Computed values

Task: estimate the HSE06 result for inverse perovskite Sr3PbO ((110) biaxial strain, ε = +1%).
Answer: mean atomic volume 28.1 Å³/atom
In experiments on unstrained Sr3PbO (Pm-3m), the volume is 27.32 Å³/atom (diffraction).

Q: What does r²SCAN+rVV10 give for TlGaSSe in C2/m (remark: without LO-TO splitting)?
A: The highest optical phonon frequency at Γ is 312 1/cm.

Task: estimate the r2SCAN result for CuAu-ordered GaAlN2 (under 7.5 GPa pressure).
Answer: ΔV/V_0 -3.383 %

Task: estimate the BEEF-vdW result for Sn2Pb3S2Te3 in Cm (remark: doubtful).
Answer: electron band mass 0.16 m_e

Q: What does PBEsol give for PbTe3 in P4/mmm?
A: The mean atomic volume is 32.4 Å³/atom.

Task: estimate the PBEsol result for Mg5S4Te in R3m.
Answer: E_f -1.27 eV atom⁻¹

Q: What does HSE06 give for LaY2Cu3O6 in C2/m?
A: The mean atomic volume is 16.2 Å³/atom.

Task: estimate the PBEsol result for TaZrC in P31m (keeping the TaNbC lattice).
Answer: phonon-limited basal-plane resistivity at 300 K 67.19 μΩ·cm, c-axis ρ_e-ph at 300 K 58.62 μΩ·cm, electron-phonon mass enhancement parameter λ 0.453 and mean free path of electrons at 300 K 3.248 nm

Task: estimate the rVV10 result for H5NBr2 in Imm2 (keeping the H5NCl2 lattice) (remark: without LO-TO splitting).
Answer: highest optical phonon frequency at Γ 3172 1/cm

Q: What does HSE06 give for ilmenite-type MgGeO3 in R-3 (+1.5% biaxial strain in the (10-10) plane)?
A: The computed E_g is 5.75 eV.
When unstrained MgGeO3 (Pbca) is measured, the optical gap is 5.68 eV (polycrystal, 295 K, diffuse reflectance).

Q: What does LDA give for Hg3STe2 in Cmc2_1?
A: The E_f is -0.19 eV atom⁻¹.

Q: What does r²SCAN+rVV10 give for SrLaAg2Sb2 in P-3m1 (on the lattice of SrLaPd2Sb2)?
A: The computed E_g is 0.00 eV.